Computed values

We ran HISS on RhBiSe (P213) (on the lattice of RhSbSe) and found that its computed smallest direct gap is 1.330 eV.
We ran r2SCAN on RbK4CuSb2 (#166) and found that its computed smallest direct gap is 1.489 eV.
When Y2Ge2O7 (#12) is calculated with evGW0@r2SCAN, the computed smallest direct gap is 6.811 eV.
When CsNaSeF6 (P312) (+1% biaxial strain in the (0001) plane) is calculated with HSE06, the computed smallest direct gap is 5.837 eV.
When 1T-SnSe2 (#164) is calculated with HSE06+D3, the computed smallest direct gap is 1.960 eV. Measurements on it find a smallest direct gap of 1.97 eV (CdI2 type, single crystal, 77 K, allowed direct transitions, optical absorption edge).
When MgBeSn2As4 (I-4) is calculated with HSE12s, the computed smallest direct gap is 1.300 eV and the hole effective mass (harmonic mean over directions) is 0.197 m_0.
We ran BLYP on Na2HfTeO6 (R-3) and found that its computed smallest direct gap is 3.226 eV.
We ran HSE06 on Ag2CuAsS4 (#121) and found that its computed smallest direct gap is 1.289 eV.
We ran DD-PBE0 on SnFBr (#12) and found that its computed smallest direct gap is 3.507 eV.
When Cd6Se4TeS (#8) (lattice parameters set to Hg6Se4TeS values) is calculated with LDA (remark: doubtful: the gap is so narrow that the bands may be crossed or inverted), the computed smallest direct gap is 0.061 eV.
We ran rMS-RPBEl on YAgS2 (#10) and found that its computed smallest direct gap is 2.271 eV.
When Be4ZnSe5 (#160) is calculated with SCAN, the computed smallest direct gap is 3.455 eV.
When CaZn2PCl3 (#6) is calculated with DD-PBE0, the computed smallest direct gap is 3.591 eV.
We ran HSE06 on MgZnO2 (R-3m) and found that its computed smallest direct gap is 4.818 eV. As measured, MgZnO2 (alloy, P63mc) has a band gap of 4.5 eV (film).
We ran LDA on 2H-SnS2 (uniaxially strained by +0.8% along [11-20]) and found that its computed smallest direct gap is 1.619 eV. Experiment gives unstrained SnS2 (CdI2 type (C6), P-3m1) a smallest direct gap of 2.88 eV (direct transition, optical absorption).
When MgCdSi2P4 (#82) (-1.2% (001) biaxial strain) is calculated with HISS, the computed smallest direct gap is 2.514 eV, the energy difference ΔE with respect to the unstrained lattice is 2.095 meV per atom and the mean in-plane stress σ∥ (positive = tensile) is -1.365 GPa.
We ran DD-RSH-CAM on SrHfO3 (#148) and found that its computed smallest direct gap is 7.823 eV. In the lab, SrHfO3 (Pnma) shows a band gap of 6.1 eV (film, spectroscopic ellipsometry).
When wurtzite CdS (P63mc) (+2% uniaxial strain along [0001]) is calculated with optB88-vdW, the computed smallest direct gap is 0.918 eV. When unstrained CdS (P63mc) is measured, the band gap is 2.42 eV (bulk).
We ran rev-vdW-DF2 on CaB2HfO6 (#167) (-3.6% (0001) biaxial strain) and found that its computed smallest direct gap is 4.998 eV.
We ran sX-LDA on KAg2RhF6 (#148) (lattice parameters set to RbAg2RhF6 values) and found that its computed smallest direct gap is 4.253 eV.
We ran HSE06 on YNbO4 (#36) and found that its computed smallest direct gap is 4.812 eV, its arithmetic mean of the Voigt and Reuss shear moduli is 70.56 GPa, its E_VRH is 175.0 GPa, its polycrystalline Poisson's ratio ν (Hill average) is 0.240, its polycrystalline longitudinal elastic wave velocity vl is 6.302 km s⁻¹ and its S-wave velocity of the polycrystalline material is 3.686 km s⁻¹. Measurements on YNbO4 (C2/c) find a band gap of 4.1 eV.
When ScGa2AlN4 (Cmmm) (+3% biaxial strain in the (010) plane, other dimensions held) is calculated with TPSS, the computed smallest direct gap is 0.234 eV.
When Fr2AsOCl4F (#107) (uniaxially strained by -0.8% along [001]) is calculated with HSE06, the computed smallest direct gap is 3.571 eV.
We ran HISS on ZnGaAsS (#160) and found that its computed smallest direct gap is 2.399 eV.